First-principles data

crystal & space group & system & experiment & theory & remark & result \\
\hline
InGaS2 & R3m & - & - & LDA & - & minimum optical phonon frequency ω$_{min}$ at the Γ point (imaginary modes negative) 57.49 cm-1 \\
PdAl$_2$ & Fm$\bar{3}$m, cubic & - & - & PBE & - & mean density of states in a window of roughly ±0.2 eV centred on E$_F$ 0.390 states/eV per atom; average Fermi velocity 10.52 10⁵ m/s; Hill-averaged shear modulus G$_H$ 33.50 GPa; isotropic Young's modulus in the Voigt–Reuss–Hill (VRH) scheme 91.23 GPa; stiffness matrix element C11 147.0 GPa; stiffness matrix element C12 91.52 GPa \\
ZrTiNbN$_3$ & Imm2, orthorhombic & - & - & PBEsol & - & atomic volume 10.6 Å^3/atom \\
ordered InSe$_{0.5}$S$_{0.5}$ & R3m, rhombohedral & - & - & GW (G₀W₀@PBE) & - & calculated band gap E$_g$ 1.17 eV \\
GeSiO4 & Cmmm & +3% uniaxial strain along [100], other dimensions held & - & r²SCAN & - & average distance from each atom to its closest neighbor 1.826 Å; shortest center-to-vertex distance in the Si coordination polyhedron 1.790 Å; longest Si–neighbour distance in the first coordination sphere 1.858 Å \\
LiLaMo$_2$O$_8$ & I$\bar{4}$, tetragonal & at 2 GPa & - & MACE-MPA-0 (machine-learned potential) & - & atomic volume 13.6 Å^3/atom \\
SrBaTi2O6 & Amm2 & - & - & PBE & - & unit-cell parameter a 7.913 Å; unit cell dimension b 5.677 Å; c 5.709 Å; calculated density 5.396 g cm⁻³; average distance from each atom to its closest neighbor 2.063 Å \\
Sn3SiO8 & R-3 & +3% uniaxial strain along [11-20], other dimensions held & - & PBE & - & conduction-band effective mass 0.13 mₑ \\
Mo$_2$S$_2$SeTe & P3m1, trigonal & +1% isotropic strain within the (0001) plane & - & PBE+rVV10L & - & atomic volume 20.8 Å^3/atom \\
AuSe$_2$NbO$_7$ & Cmcm, orthorhombic & - & - & r2SCAN+D3(BJ) & - & formation enthalpy -1.26 eV per atom \\
hexagonal close-packed titanium & - & [0001] axis strained uniaxially by +0.75% & unstrained Ti (P63/mmc): volume = 17.66 Å³/atom (diffraction) & EAM (force field) & - & atomic volume 17.7 Å^3/atom \\
AuCdSn$_2$ & P$\bar{3}$m1, trigonal & - & - & vdW-DF-cx & - & atomic volume 25.2 Å^3/atom \\
NaBiNH & R3m & - & - & rev-vdW-DF2 & - & calculated band gap E$_g$ 1.44 eV \\
ordered In$_{0.8}$Al$_{0.2}$P & Imm2, orthorhombic & -1.6% isotropic strain within the (100) plane & - & PET-OMat-S (machine-learned potential) & - & atomic volume 24.6 Å^3/atom \\
FeB-type titanium monosilicide & - & at 20 GPa & - & PBEsol & - & mean density of states in a window of roughly ±0.2 eV centred on E$_F$ 0.267 states/eV per atom \\
LaYTe6 & Amm2 & - & - & PBE+D3(BJ) & - & atomic volume 30.1 Å^3/atom \\
SiSeBr2 & C2/m & - & - & rVV10 & - & formation enthalpy -0.25 eV per atom \\
ordered AlSb$_{0.5}$As$_{0.5}$ & P$\bar{4}$m2, tetragonal & lattice parameters set to Ga$_2$SbAs values & - & PBEsol & - & bulk modulus B 66 GPa \\
ordered HgSe$_{0.8}$Te$_{0.2}$ & Imm2, orthorhombic & - & - & PET-OMAD-S (machine-learned potential) & - & formation enthalpy -0.18 eV per atom \\
calcite-type gallium borate & R$\bar{3}$c, rhombohedral & - & a = 4.571, c = 14.192 Å (single crystal, 293 K, single-crystal X-ray diffraction) & PBEsol & - & unit-cell parameter a 4.590 Å; c 14.17 Å; calculated density 4.952 g cm⁻³; average distance from each atom to its closest neighbor 1.505 Å \\
NaMgAs & P4/nmm, tetragonal & [001] axis strained uniaxially by -1.5% & - & PBE & doubtful & static ε$_r$ 18.8 \\
ScInN2 & C2/m & -0.5% biaxial strain in the (001) plane & - & PBEsol & - & conduction-band effective mass 0.43 mₑ \\
ScCd & Pm$\bar{3}$m, cubic & lattice parameters set to ScPt values & - & rev-vdW-DF2 & - & mean density of states in a window of roughly ±0.2 eV centred on E$_F$ 1.160 states/eV per atom; average Fermi velocity 2.968 10⁵ m/s \\
HfWO$_5$ & Pm, monoclinic & +2.25% axial strain along [100] at fixed cross-section & - & PBE & - & calculated band gap E$_g$ 0.91 eV \\
CoAgZn$_2$ & P4/mmm, tetragonal & (001) plane strained biaxially by +1%, remaining dimensions unchanged & - & PBE & - & minimum optical phonon frequency ω$_{min}$ at the Γ point (imaginary modes negative) 86.96 cm-1 \\
AgTaS$_3$ & Amm2, orthorhombic & - & - & LDA & - & formation enthalpy -0.68 eV per atom \\
PbSe (lead selenide) & Fm$\bar{3}$m, cubic & lattice parameters set to PbS values & unstrained PbSe (cubic, Fm-3m): bulk modulus = 54 GPa (from elastic constants) & PBEsol & - & bulk modulus B 82 GPa \\
ordered WS$_{1.75}$Se$_{0.25}$ & Pm, monoclinic & - & - & PBE+D3(BJ) & - & calculated density 8.109 g cm⁻³; average distance from each atom to its closest neighbor 2.417 Å; unit-cell parameter a 5.486 Å; unit cell dimension b 3.169 Å; c 12.23 Å; β (conventional cell) 90.02 deg \\
Mn$_3$Ni$_9$Ga$_4$ & P4/mmm, tetragonal & - & - & PET-OMat-S (machine-learned potential) & - & atomic volume 11.9 Å^3/atom \\
Hf$_2$ZrTiS$_8$ & I$\bar{4}$, tetragonal & - & - & SevenNet-l3i5 (machine-learned potential) & without LO-TO splitting & highest phonon wavenumber at q = 0 (without LO–TO splitting) 379 cm-1 \\
PtSSe & - & 2D form, in-plane ε$_{xx}$ = ε$_{yy}$ = -0.8% & - & SevenNet-0 (machine-learned potential) & - & strain energy per atom 0.703 meV/atom; average in-plane stress σ$_{2D}$ (+ tensile, − compressive) -0.359 N/m \\
ZrVC$_2$ & R$\bar{3}$m, rhombohedral & - & - & LDA & - & mean density of states in a window of roughly ±0.2 eV centred on E$_F$ 0.423 states/eV per atom; average Fermi velocity 4.161 10⁵ m/s \\